Crystal & Symmetry & Method & Computed electronic band gap [eV] & experimental value \\
\hline
InPS4 & No. 23 & evGW0@r2SCAN & 3.9 & InPS4 (I-4): band gap 3.44 eV \\
Sc4In3N7 & No. 160 & BEEF-vdW & 0.9 & - \\